First-principles data

compound	symmetry	case	theory	remark	result	expt.
monoclinic sodium metathioantimonite	C2/c, monoclinic	based on the r2SCAN crystal structure	G₀W₀@r²SCAN	-	calculated least direct gap 2.02 eV	NaSbS2 (alloy, Fm-3m): smallest direct gap 2.0 eV (film, optical absorption)
BaCu2GeS4	P3121, trigonal	-	DFT (r2SCAN)	-	formation energy -0.97 eV per atom	-
monoclinic caesium dihydrogen phosphate	P21/m, monoclinic	-	rVV10, Reuss's bound, as under hydrostatic pressure	-	bulk modulus 25 GPa	-
orthorhombic copper metagermanate	Pmma, orthorhombic	-	B3LYP	-	lattice constant a 9.384 Å; lattice constant b 2.971 Å; lattice constant c 5.095 Å	a = 8.5, b = 2.93, c = 4.8 Å (diffraction, on the paper's own axes)
BaFe12O19	P63/mmc	-	B3LYP	-	volume 11.2 Å³ per atom	volume 10.55 Å³/atom (diffraction)
wurtzite cuprous hydride	-	-	r²SCAN0	-	bulk modulus 108 GPa	bulk modulus 72.5 GPa (298 K, DAC XRD compression)
fluorite-type lead difluoride	-	-	hybrid DFT (HSE06)	without LO-TO splitting	highest zone-center phonon 242 cm⁻¹	highest zone-centre phonon 257 cm⁻¹ (300 K, Raman scattering)
iridium disulphide (IrS2)	Pnma, orthorhombic	-	MS2	-	volume 16.7 Å³ per atom	volume 16.54 Å³/atom (diffraction)
YGa	Cmcm	-	r²SCAN+rVV10	-	volume 23.6 Å³ per atom	volume 23.79 Å³/atom (diffraction)
beta-selenium(IV) chloride	-	-	optB86b-vdW	-	formation energy -0.55 eV per atom	formation enthalpy -191 kJ/mol (monoclinic)
orthorhombic dibarium silicate	Pnma, orthorhombic	based on the r2SCAN crystal structure	G0W0 and the Bethe-Salpeter equation, for the lowest exciton, which may be dark or indirect	-	calculated optical gap 6.86 eV	-
ilmenite-type cobalt metatitanate	-	cell and ions relaxed in r2SCAN+U	LC-ωPBE	-	calculated least direct gap 9.22 eV	-
alpha-germanium	-	-	RPBE	-	lattice constant a 5.816 Å	a = 5.66 Å (298 K)
dimagnesium silicide (Mg2Si)	Fm-3m, cubic	-	DFT (r2SCAN)	-	electronic permittivity 12.4	electronic permittivity 13.3 (300 K, quoted from Madelung's handbook)
forsterite (dimagnesium silicate)	-	-	MS2	-	calculated least direct gap 5.28 eV	band gap 8.7 eV (forsterite, 300 K, normal-incidence specular reflectance)
disodium ditungstate (Na2W2O7)	Cmce, orthorhombic	-	DFT (PBEsol)	-	static dielectric constant 9.2	static permittivity 8.1 (ceramic, microwave frequency)
diamond cubic elemental silicon	Fd-3m, cubic	-	PBE0	-	elastic constant C33 170 GPa; elastic constant C44 82.2 GPa; elastic constant C66 82.2 GPa	C33 165.7 GPa (single crystal, literature standard; sample axes, axes 1 and 2 not cube axes), C44 79.2 GPa (diamond, single crystal)
rutile magnesium difluoride	-	-	revTPSS	-	lattice constant a 4.655 Å; lattice constant c 3.067 Å	a = 4.621 Å (tetragonal)
bcc elemental tantalum	-	-	RPBE	-	magnetic moment 0.00 μB per atom	-
wurtzite indium mononitride	-	-	HSEsol	the highest polar mode's	TO phonon at Γ 489 cm⁻¹	zone-centre TO phonon 476 cm⁻¹ (hexagonal)
mullite-type Bi2Ga4O9	-	-	HSEsol	-	elastic constant C33 230 GPa; elastic constant C44 71.2 GPa; elastic constant C66 80.8 GPa	-
rutile MnF2	P42/mnm	-	r²SCAN0	-	bulk modulus 100 GPa	bulk modulus 88.3 GPa (single crystal, Voigt-Reuss-Hill average of measured single-crystal constants)
rhombohedral caesium germanium chloride	-	-	DFT (LDA)	-	volume 27.3 Å³ per atom	-
celestine (strontium sulphate)	-	-	revPBE	of the electrons alone, at long wavelengths	refractive index 1.64; birefringence 0.00895	refractive index 1.62 (celestite, at 589 nm, birefringent), size of the birefringence 0.009 (celestine, at 589 nm, gamma minus alpha)
YCu	Pm-3m	-	revPBE+D3	-	lattice constant a 3.409 Å	a = 3.477 Å (CsCl type)
Mo2BC	Cmcm	-	r²SCANh	-	Debye temperature 742 K	Debye temperature 529 K (orthorhombic, polycrystal, calorimetric, computed per mole of Mo atoms, not per all atoms)
chalcopyrite AISe	-	-	RPBE	-	volume 30.3 Å³ per atom	volume 27.00 Å³/atom (diffraction)
HgTe	F-43m	-	r²SCAN+D4	-	lattice constant a 6.543 Å	a = 6.462 Å (zincblende, 298 K)
Tm2ZnS4	Pnma	on the r2SCAN structure	r²SCAN with independent particles and HSE06's gap, where absorption reaches 1 per μm	4f levels left out	calculated optical gap 3.84 eV	band gap 3.6 eV (olivine type)
B2Co3Y	P6/mmm, hexagonal	-	vdW-DF-cx	-	longitudinal speed of sound 7.27 km/s; transverse speed of sound 4.19 km/s; Debye temperature 629 K	Debye temperature 573 K (calorimetric, specific heat)
MgAl2O4 spinel	Fd-3m	-	revTPSS	-	lattice constant a 8.124 Å	a = 8.08 Å (fcc, 298 K)
NaCl-type ytterbium(III) phosphide	-	-	B3LYP	-	lattice constant a 5.649 Å	a = 5.555 Å (NaCl type)